DFT results

| Formula | Space group | System | Method | Remark | Result | observed |
|---|---|---|---|---|---|---|
| rock salt niobium monocarbide | Fm3̄m | - | AM05 | - | volume 10.9 Å³/atom | volume = 11.16 Å³/atom (diffraction) |
| LiICl₂ | R3̄m | - | GGA-PBEsol | - | mean electron mass 1.28 m_e | - |
| AgSbF₂Br₂ | P4mm | under biaxial strain of -1% in the (001) plane | PBE+D3(BJ) | - | lattice constant a 3.838 Å; lattice constant c 8.624 Å; density 5.586 g/cm³; mean distance to the nearest neighbour 2.478 Å; shortest distance from Sb to its first shell of neighbours 2.170 Å; longest distance from Sb to its first shell of neighbours 2.170 Å | - |
| WMo₂VSe₈ | Pmm2 | with the lattice vectors of WMo₂VS₈ | GGA-PBE | doubtful | density of states within about 0.4 eV of the Fermi level 0.285 states/eV per atom | - |